AM05 predicts that AgCuCl2 in P3m1, #156 (under biaxial strain of +2.4% in the (0001) plane) has a directionally averaged hole effective mass (harmonic mean) of 1.076 mₑ, a strain energy Es of 2.661 meV/atom and an avg. in-plane stress (+ = tension) of 0.820 GPa.

MEAM (force field) predicts that L12 PdCu3 in Pm-3m (started as Pm-3m) has a total energy with respect to the P4/mmm structure (form 1) of 3.33 meV/atom.

PBE+D3(BJ) gives GeSiO4 in P21 a volume per atom of 13 Å³/atom.

SevenNet-0 (machine-learned potential) gives monoclinic lanthanum orthotantalate a volume per atom of 14 Å³/atom. In experiments on LaTaO4 (P21/c), the volume is 13.58 Å³/atom (diffraction).

DFT-PBEsol gives Zr2TiMoN4 in I-4m2, #119 (under biaxial strain of -1% in the (001) plane) an electronic DOS in a window of about ±0.2 eV centered on the Fermi energy of 0.535 states/eV per atom, a strain energy Es of 4.799 meV/atom and an avg. in-plane stress (+ = tension) of -7.331 GPa.

DFT-PBEsol predicts that TeSi3O8 in C2, #5 has a unit cell dimension a of 7.643 Å, a lattice parameter b of 6.292 Å, a c lattice constant of 7.800 Å, a density of 3.026 g cm⁻³, an average nearest-neighbor distance ⟨dNN⟩ of 1.649 Å and a conventional-cell β of 96.13 degrees.

DFT (LDA) gives L12-ordered CoNi3 a net magnetic moment μ of 0.9 Bohr magnetons per atom. Experiment gives CoNi3 (Fm-3m) a saturation moment per atom of 0.9 μB (extrapolated to 0 K and infinite field, magnetic induction).

DFT-PBEsol predicts that C15 LuFe2 in Fd-3m (spins alternating (001) planes) has a volume per atom of 14 Å³/atom.

HSE06@PBE predicts that rhombohedral LN in R3c, #161 has a computed E_gap of 5.5 eV. Measurements on it find an optical gap of 3.72 eV (single crystal, nominally pure, congruent composition (Li-deficient), optical transmission edge).

MACE-MPA-0 (machine-learned potential) gives IrAl2 in P4/mmm, #123 ([110] axis strained uniaxially by +1.5%) (remark: without LO-TO splitting) a highest-frequency Γ mode without LO–TO splitting of 361 cm^-1.

DFT-HSE06 predicts that Sr4GeBr4 in P-43m, #215 (cell parameters taken from Ca4GeBr4) has a computed lowest direct bandgap of 0.801 eV.

DFT-PBE predicts that YScB2N4 in P2/m, #10 has an electronic DOS in a window of about ±0.2 eV centered on the Fermi energy of 0.079 states/eV per atom.